Simulation summary

| Crystal | Symmetry | Case | Method | Remark | Result | measured |
|---|---|---|---|---|---|---|
| Zr3GeO8 | #215 | - | revPBE | - | mean electron mass 2.21 m_e | - |
| MnCoAgSn | #216 | +1.6% uniaxial strain along [111] | SevenNet-l3i5 (machine-learned potential) | - | energy relative to the unstrained cell 1.148 meV/atom; uniaxial stress, positive in tension 1.425 GPa | - |
| AuCuMn2Sb2 | #8 | - | PBE | - | density of states within about 0.4 eV of the Fermi level 0.352 states/eV per atom; largest spin moment on one atom 4.061 μB | - |
| ZrSnHf2Si4O16 | #71 | -3.6% biaxial strain in the (001) plane | PBE | doubtful | hole mass (harmonic mean over directions) 1.631 m_e | - |
| simple cubic Bi | Pm-3m | - | r2SCAN | - | density of states within about 0.2 eV of the Fermi level 0.527 states/eV per atom; mean Fermi velocity 17.49 10⁵ m/s | - |
| W3MoO12 | #75 | -2.4% biaxial strain in the (100) plane | AM05 | - | calculated band gap 0.58 eV | - |
| Cd2SSe | P3m1 | +1.5% uniaxial strain along [0001], other dimensions held | PBEsol | - | calculated smallest direct gap 0.602 eV | - |
| LaAlPAs | Pmm2 | - | PBE | - | volume 29.1 Å³/atom | - |
| Mn2SSe | R-3m | +4.5% biaxial strain in the (0001) plane, other dimensions held | SevenNet-0 (machine-learned potential) | - | energy relative to the unstrained cell 33.02 meV/atom; mean in-plane stress, positive in tension 6.053 GPa | - |
| Ta2MoN3 | #174 | - | PBEsol | - | density of states within about 0.2 eV of the Fermi level 0.418 states/eV per atom | - |
| RbKNiO2 | #15 | - | r2SCAN | - | net moment 0.00 μB/atom | - |
| WZrS3Se | #156 | at 2 GPa | MS2 | - | density of states within about 0.2 eV of the Fermi level 0.268 states/eV per atom | - |
| GaAuS3 | #15 | - | HSE06@PBE | - | calculated band gap 1.15 eV | - |
| SnMoTe4 | #187 | - | HSE06 | - | calculated band gap 0.00 eV | - |
| Sn3STe2 | #164 | - | SevenNet-0 (machine-learned potential) | - | lowest optical phonon at the zone centre (negative if imaginary) -55.14 cm⁻¹ | - |
| bismuth telluride | #166 | - | PET-MAD-S 1.6+D3(BJ) (machine-learned potential) | - | volume 35.0 Å³/atom | volume 33.87 Å³/atom (diffraction) |